Calculated properties

We ran r2SCAN+rVV10 on VWSe3Te (P3m1) and found that its largest atomic spin magnetic moment is 1.058 μB.
We ran DFT (PBEsol) on VGaF6 (R-3) (+1.5% biaxial strain parallel to (0001)) and found that its largest atomic spin magnetic moment is 1.613 μB, its E_strain is 0.675 meV per atom and its mean in-plane stress σ∥ (positive = tensile) is 0.575 GPa.
We ran r2SCAN+rVV10 on NiZrO3 (R-3) (+1.5% biaxial strain in the (10-10) plane) and found that its largest atomic spin magnetic moment is 1.688 μB, its E_strain is 3.748 meV per atom and its mean in-plane stress σ∥ (positive = tensile) is 3.551 GPa.
When CuSnF6 (P-1) is calculated with AM05 (remark: doubtful), the largest atomic spin magnetic moment is 0.727 μB.
We ran LAK on CdI2-type MnO2 and found that its largest atomic spin magnetic moment is 2.944 μB. In experiments on MnO2 (P42/mnm), the ordered moment is 2.34 μB (for Mn).
When Ba2CrSbO6 (Fm-3m) (+0.75% biaxial strain in the (111) plane) is calculated with HSE06 hybrid DFT, the largest atomic spin magnetic moment is 2.631 μB, the E_strain is 1.626 meV per atom and the mean in-plane stress σ∥ (positive = tensile) is 2.642 GPa.
We ran SOGGA on PuCl3 (P63/m) and found that its largest atomic spin magnetic moment is 4.998 μB.
When Eu2FeH6 (Fm-3m) (+0.5% biaxial strain parallel to (001)) is calculated with r2SCAN meta-GGA, the largest atomic spin magnetic moment is 6.801 μB, the E_strain is 0.221 meV per atom and the mean in-plane stress σ∥ (positive = tensile) is 0.659 GPa.